## layered LiCrO2 (R-3m)
DFT-r2SCAN results
largest atomic moment: 2.37 μB
magnetisation: 0.00 T
lead of parallel spins over the best other order: -66 meV per magnetic atom
expt.: ordered moment 2.68 μB (for Cr, give or take 0.13)

## CdI2-type VI2 (#164)
r2SCAN+rVV10 results
largest atomic moment: 2.63 μB
magnetisation: 0.00 T
lead of parallel spins over the best other order: -7 meV per magnetic atom

## orthorhombic CoScSb (#62)
DFT-r2SCAN results
largest atomic moment: 1.23 μB
magnetisation: 0.21 T
size of the spin polarisation at Fermi level: 8 %
lead of parallel spins over the best other order: 40 meV per magnetic atom

## tetragonal Co4La3Ge2Si2 (#139)
DFT-r2SCAN results
largest atomic moment: 1.11 μB
magnetisation: 0.00 T
size of the spin polarisation at Fermi level: 0.0 %
lead of parallel spins over the best other order: -12 meV per magnetic atom

## hexagonal Ir2Sr2I (#187)
DFT-PBEsol results
remark: the magnetic order is undecided
largest atomic moment: 0.13 μB
magnetisation: 0.02 T
size of the spin polarisation at Fermi level: 5 %
lead of parallel spins over the best other order: 1 meV per magnetic atom

## cubic SnPa3B (#221)
r2SCAN+rVV10 results
remark: the magnetic order is undecided
largest atomic moment: 0.14 μB
magnetisation: 0.07 T
size of the spin polarisation at Fermi level: 35 %
lead of parallel spins over the best other order: 2 meV per magnetic atom

## Fe2CoNi (P4/mmm)
DFT-r2SCAN results
largest atomic moment: 3.11 μB
magnetisation: 2.21 T
size of the spin polarisation at Fermi level: 75 %
lead of parallel spins over the best other order: 45 meV per magnetic atom

## orthorhombic MnNaO2
r2SCAN+U results
largest atomic moment: 3.31 μB
magnetisation: 0.00 T
lead of parallel spins over the best other order: -75 meV per magnetic atom
expt.: MnNaO2 (C2/m): ordered moment 2.92 μB (for Mn, neutron powder diffraction)

## GdY2Zn3 (P-3m1)
DFT-r2SCAN results
largest atomic moment: 7.30 μB
magnetisation: 0.70 T
size of the spin polarisation at Fermi level: 3 %
lead of parallel spins over the best other order: 9 meV per magnetic atom

## hexagonal FeCrP2 (#194)
DFT-r2SCAN results
remark: the magnetic order is undecided
largest atomic moment: 1.80 μB
magnetisation: 0.38 T
size of the spin polarisation at Fermi level: 17 %
lead of parallel spins over the best other order: 2 meV per magnetic atom

## Th2PaO5Te (P4/nmm)
r2SCAN+rVV10 results
remark: the magnetic order is undecided
largest atomic moment: 0.73 μB
magnetisation: 0.08 T
size of the spin polarisation at Fermi level: 100 %
lead of parallel spins over the best other order: 0.0 meV per magnetic atom

## cubic MnNbSb (#216)
DFT-r2SCAN results
largest atomic moment: 2.16 μB
magnetisation: 0.21 T
size of the spin polarisation at Fermi level: 100 %